epsilon-titanium dihydride (-0.8% (001) biaxial strain) was studied in r²SCAN, where its volume equals 7 Å³ per atom. In the lab, unstrained TiH2 (I4/mmm) shows a volume of 7.25 Å³/atom (diffraction). Within PET-OMat-S (machine-learned potential), Pb$_2$SbBr (P3m1) (+0.75% (0001) biaxial strain) is found to have a volume of 40 Å³ per atom. RhNiAuZn (F-43m) was studied in PBEsol, where its volume equals 13 Å³ per atom. Ti$_3$MoSe$_4$Te$_4$ (P3m1) was studied in rev-vdW-DF2, where its volume equals 24 Å³ per atom. GaS (gallium(II) sulfide) (P-6m2) (+3% (0001) biaxial strain) was studied in LDA, where its volume equals 21 Å³ per atom. Experimentally, unstrained GaS (P63/mmc) has a volume of 21.57 Å³/atom (diffraction). Na2LiNi3O6 (P-1) (-3% biaxial strain in the (010) plane) was studied in PBEsol, where its volume equals 9 Å³ per atom. Within PBE, cubic hafnia is found to have a volume of 11 Å³ per atom. In the lab, it shows a volume of 11.15 Å³/atom (diffraction). In$_2$GaAl$_3$P$_6$ (Cm) was studied in PBEsol, where its volume equals 22 Å³ per atom. Within SevenNet-0 (machine-learned potential), MgHf$_2$O$_5$ (Cmcm) (+0.5% (010) biaxial strain) is found to have a volume of 14 Å³ per atom. Within MACE-MPA-0 (machine-learned potential), LiAlTi2O6 (Pmm2) (remark: doubtful: it relaxed to a cell whose proportions differ from the given one's by over 8%) is found to have a volume of 14 Å³ per atom. La$_4$Y$_2$O$_9$ (C2/m) was studied in PBEsol, where its volume equals 15 Å³ per atom. h-boron nitride (P6$_3$/mmc) (ε_[11-20] = +0.8%, uniaxial) was studied in rev-vdW-DF2, where its volume equals 9 Å³ per atom. When unstrained BN (P63/mmc) is measured, the volume is 9.04 Å³/atom (diffraction). Within SevenNet-0 (machine-learned potential), IrCo$_3$GeSi$_3$ (R3) (ε_[11-20] = +1%, uniaxial) is found to have a volume of 12 Å³ per atom. Within PET-MAD-S 1.6+D3(BJ) (machine-learned potential), Cd$_4$HgTe$_5$ (Imm2) is found to have a volume of 35 Å³ per atom. Within MACE-MPA-0 (machine-learned potential), Ba2GaTaO6 (P4/mmm) (+1.2% biaxial strain in the (100) plane) is found to have a volume of 14 Å³ per atom. Within r²SCAN, Ti$_2$SnSiO$_8$ (Pmmm) (at 16 GPa) is found to have a volume of 10 Å³ per atom. W$_3$VS$_5$Se$_3$ (P3m1) (+1% (0001) biaxial strain) was studied in rev-vdW-DF2, where its volume equals 19 Å³ per atom. Within PBEsol, PdPtGeSi (Pm) is found to have a volume of 15 Å³ per atom. Within rigid-ion Morse (force field), Ba2SrTi3O9 (Amm2) (+1.6% biaxial strain in the (001) plane) (remark: doubtful) is found to have a volume of 13 Å³ per atom. Within RPBE, MoCo (R-3m) (remark: not the ground state) is found to have a volume of 14 Å³ per atom. Within GFN1-xTB (tight binding), SnGe3 (P3m1) (+0.8% biaxial strain in the (0001) plane) is found to have a volume of 26 Å³ per atom. Within LDA, NbTiN$_2$ (P4/mmm) is found to have a volume of 10 Å³ per atom. Cs2LiIrC6N6 (Fm-3m) was studied in LDA, where its volume equals 18 Å³ per atom. Experiment gives it a volume of 19.25 Å³/atom (diffraction). Sn3GeO8 (Cmmm) (+2% uniaxial strain along [010]) was studied in PBEsol, where its volume equals 12 Å³ per atom.